Calculated properties

MEAM (force field) run on (001) FeCo₃ surface [C2/c, no. 15], film 8.1 angstroms in thickness finished: surface energy per unit area = 2.03 J m-2
GGA-PBEsol run on barium trisulfide [P4̄2₁m, no. 113] finished: volume = 23.6 Å³ per atom; vs observed: BaS3 (P21212): volume = 24.16 Å³/atom (diffraction)
PET-OMat-S (machine-learned potential) run on Ta2TiC3 [I4/mmm], neutral Ta vacancy, 30-atom cell, from the pure elements finished: defect formation energy = 4.86 eV
r²SCAN run on (100) Sn₂SSe surface [Pmn2₁, no. 31], film 8.2 angstroms in thickness (remark: doubtful: it includes the strain energy of another functional's geometry) finished: surface energy per unit area = 0.32 J m-2
GGA-PBEsol run on GaSe, sheet finished: ionization potential (IP) = 5.84 eV
revPBE run on (112̄0) In₃AsSb₂ surface [P3m1, no. 156], film 4.5 angstroms in thickness (remark: doubtful: it includes the strain energy of another functional's geometry) finished: surface energy per unit area = 0.24 J m-2
r²SCAN run on (110) beta-cristobalite silicon dioxide surface [I4̄2d, no. 122], film 7.1 angstroms in thickness finished: ionization potential (IP) = 8.47 eV; vs observed: SiO2 (amorphous): ionisation energy = 9.4 eV
PET-OMat-S (machine-learned potential) run on B1 zinc(II) oxide, Cu-on-Zn substitution, site fraction 1/16 finished: ΔE_sub = 1.93 eV
GGA-PBEsol run on ThSc3As4 [Pm-3m], Sn substituting for As (next to 6 Sc), 12.5% Sn finished: electronic density of states near the Fermi level (within about 0.4 eV) = 0.313 states/eV per atom
PW91 run on (001) anatase-type zirconium oxide surface [I4₁/amd, no. 141], film 13.5 angstroms in thickness finished: ionization potential (IP) = 5.98 eV
SevenNet-l3i5 (machine-learned potential) run on NaLi₃Nb₄O₁₂ [R3, no. 146] finished: aggregate shear-wave velocity V_S = 2.939 km/s, elastic-constant Debye temperature T_D = 433.7 K
GGA-PBE run on LiBiI₄ [Imma, no. 74] (remark: doubtful) finished: hole eff. mass (directional harmonic avg.) = 1.559 m₀
r²SCAN run on Zn₃CdTe₂Se₂ [Cmm2, no. 35] finished: cell length a = 8.481 Å, unit-cell parameter b = 8.533 Å, cell length c = 5.988 Å
GGA-PBEsol run on Sc3In2N5 [Immm] finished: cell length a = 3.229 Å, unit-cell parameter b = 4.552 Å, cell length c = 16.00 Å, volumetric mass density = 6.137 g/cm^3, ⟨d_NN⟩ = 2.246 Å, minimum interatomic distance = 2.214 Å
MACE-MPA-0 (machine-learned potential) run on Ti₂HfCN₂ [P3̄m1, no. 164] finished: softest optical mode frequency at q = 0 (negative if unstable) = 120.1 cm^-1
r²SCAN run on Pd12In3Pb [Im-3m] (remark: doubtful) finished: electronic density of states near the Fermi level (within about 0.4 eV) = 0.572 states/eV per atom
PBE+D3(BJ) run on Pt2SSeTe2 [P3m1], sheet, 1 layer finished: electronic density of states near the Fermi level (within about 0.2 eV) = 0.255 states/eV per atom
HSE06@PBE run on MgCdS₂ [R3m, no. 160] finished: calculated bandgap energy = 2.84 eV
GGA-PBEsol run on beta-niobium subnitride finished: electronic density of states near the Fermi level (within about 0.4 eV) = 0.414 states/eV per atom
PBE+D3(BJ) run on silver tetrachloroaluminate [C2/m, no. 12], two-dimensional (2D) nanosheet, layer number N = 1 finished: ⟨d_NN⟩ = 2.392 Å, vertical distance between the top and bottom atoms = 2.736 Å, cell length a = 3.502 Å, unit-cell parameter b = 6.829 Å
MACE-MPA-0 (machine-learned potential) run on RbLaRu₂O₆ [P4/mmm, no. 123], neutral vacancy on the O sublattice (site 3 of 3), 30-atom simulation cell, with respect to the elemental phases finished: defect formation energy = 3.74 eV
RPBE run on NaLiTaNbO₆ [R3, no. 146] finished: volume = 12.9 Å³ per atom
GGA-PBEsol run on Ni [Fm-3m], (001) surface, 6.9 Å film finished: workfunction = 5.02 eV; vs observed: work function = 5.22 eV ((001) face)
LDA run on ZrAsBr [P3m1, no. 156], two-dimensional (2D) nanosheet, 3 layers thick (remark: doubtful) finished: EA = 3.99 eV